Calculated properties

compound  symmetry  system  functional  remark  computed band gap [eV]  lab value
ScAgAl  Amm2, no. 38  -  optPBE-vdW  -  0.0  -
HfCuZn6  P4/mmm, no. 123  -  LDA (VWN)  -  0.0  -
HfNbPd  P4/nmm  on the lattice of HfNbAg  HSE06  -  0.0  -
Sr8RuIr3  Pm-3m  +2% uniaxial strain along [111], other dimensions held  r²SCAN  -  0.0  -
NaLi2Nb3O6  Cm, no. 8  -  Hartree-Fock  -  7.9  -
YPt3P  P4mm, no. 99  -  mBEEF  -  0.0  -
Sr3LaFe4C4  I4mm  on the lattice of Ca3LaFe4C4  HSE06  -  0.0  -
HfCo2Al  I4/mmm  -  PBEsol+DMFT  -  0.0  -
Ba2ZnH6  P-3m1  -  DSH  -  3.3  -
SrPdAuAg  I-4m2  -  HSE06  -  0.0  -
RhGe2  Fm-3m, no. 225  -  r²SCAN  -  0.0  -
W2NbSb  P42/mmc  on the lattice of Ta2NbSb  HSE06  -  0.0  -
ordered Ta0.5Nb1.5Au  Amm2, no. 38  keeping the TaMo3Au2 lattice  HSE06  -  0.0  -
RaGa2Br6  R3  -  rVV10  -  2.7  -
In2GaAlSb4  P-4m2, no. 115  -  r²SCAN  -  0.4  -
SbNO  P3_2, no. 145  -  DD-RSH-CAM  -  2.9  -
CsInS2  R-3m, no. 166  -  mTASK  -  3.3  -
Sr2Si3Al  P-6m2, no. 187  keeping the Sr2Ga3Al lattice  PBEsol  -  0.0  -
Zr3STe3Se2  P1  -  r2SCAN+D3(BJ)  doubtful: so small a gap may close between the k-points  0.1  -
LiBeP  P6_3/mmc, no. 194  -  M11-L  -  0.0  -
magnesium carbodiimide  R-3m, no. 166  -  r²SCAN  -  4.2  -
YSc2AlInN5  Cm, no. 8  -  B3PW91  -  2.4  -
perovskite calcium titanium trioxide  Pnma, no. 62  -  HSE06  -  3.9  band gap = 3.5 eV (powder)
BAl4Sb5  I-4, no. 82  -  PBEsol  -  1.0  -
TiV2CN2  P3m1  -  PBEsol  -  0.0  -
L12 HfIr3  -  shear strain of +0.75% between the [001] and [110] directions  PBEsol  -  0.0  -
ilmenite-type MnNiO3  -  -  r2SCAN+SOC  -  1.8  MnNiO3 (rhombohedral, R-3): band gap = 2.2 eV (nanostructure, UV-visible absorption)
Ag4IrCu  I422  -  HSE12s  -  0.0  -
Mo3RhPt2  P4/mmm  on the lattice of Ta3RhPt2  HISS+SOC  -  0.0  -
SrBi2O4  R-3m  +1.5% uniaxial strain along [11-20]  evGW0@r2SCAN  -  3.3  -
chalcopyrite copper aluminum selenide  I-42d, no. 122  -  r2SCAN+SOC  -  1.5  band gap = 2.61 eV (diffuse reflectance)
Cu2NiAl3  P4/mmm, no. 123  -  HSE06  -  0.0  -